RaS2 (space group C2/c) by optB86b-vdW => theoretical band-gap energy 1.68 eV
BaCa3Ge2 (space group Pmc21), (110) surface, 13.0 Å film by DFT-HSE06 => theoretical band-gap energy 0.61 eV
monoclinic ordered SrNiSn0.5Si0.75Ge0.75 (space group Cm) by DFT-HSE06 => theoretical band-gap energy 0.00 eV
tetragonal TaAuAg (space group P4/nmm) by DFT-HSE06 => theoretical band-gap energy 0.00 eV
tetragonal Mg4CuO5(110) surface (space group I4/mmm), 8.4 Å film by DFT-HSE06 (remark: doubtful) => theoretical band-gap energy 0.53 eV
Al2TaNbO8 (space group P2) by r2SCANh => theoretical band-gap energy 4.63 eV
LuCoO3 perovskite(100) surface, 5.4 Å film by DFT-HSE06 => theoretical band-gap energy 2.79 eV
cubic CaLaCuGa(110) surface (space group F-43m), 7.7 Å film by DFT-r2SCAN => theoretical band-gap energy 0.00 eV
tetragonal AgBiSb2Te4 (space group I4/mmm) by DFT-HSE06 => theoretical band-gap energy 0.00 eV
cubic Mg3BeC2 (space group Pn-3m) by DD-PBE0 => theoretical band-gap energy 1.36 eV
La2GaAl2Ge (space group P-6m2) by DFT-HSE06 => theoretical band-gap energy 0.00 eV
monoclinic ZrSn2S2Se4 (space group Cm) by DFT-PBEsol => theoretical band-gap energy 0.21 eV
K2HgGeSe4 (space group I-42m), (100) surface, 11.9 Å film by DFT-HSE06 => theoretical band-gap energy 2.58 eV
orthorhombic MoBiO4 (space group Pnc2) by DFT-HSE06 => theoretical band-gap energy 0.72 eV
monoclinic LiMgCdScTe4 (space group C2) by r2SCANh => theoretical band-gap energy 2.78 eV
Sc4Au2HgAl (space group C2/m) by HSE12 => theoretical band-gap energy 0.00 eV
ilmenite-type SnTiO3 (space group R-3), freestanding sheet, 1 layer by GW (G₀W₀@PBEsol) => theoretical band-gap energy 4.63 eV [lab value: bulk SnTiO3 (R-3): band gap 1.82 eV (powder, diffuse reflectance)]
trigonal HfPd2P2(11-20) surface (space group P-3m1), 5.8 Å film by DFT-HSE06 => theoretical band-gap energy 0.00 eV
Rh3Sn4, film, in (100) orientation,, about 12 Å thick by DFT-PBEsol => theoretical band-gap energy 0.00 eV
MgAg3In3, film, in (0001) orientation,, about 11 Å thick (on the ordered crystal's own axes), with Tl for the outermost In by HSE12+SOC => theoretical band-gap energy 0.00 eV
cubic Cs3IrH6(110) surface (space group Fm-3m), 9.5 Å film by HISS+SOC => theoretical band-gap energy 2.52 eV
monoclinic RuPtO4(010) surface (space group P2_1/c), 4.5 Å film by DFT (LDA) => theoretical band-gap energy 0.00 eV
orthorhombic Sr2CdO3 (space group Immm) by DFT-HSE06 => theoretical band-gap energy 3.25 eV
GdTlSe2 (space group R-3m) by DFT-PBEsol => theoretical band-gap energy 0.30 eV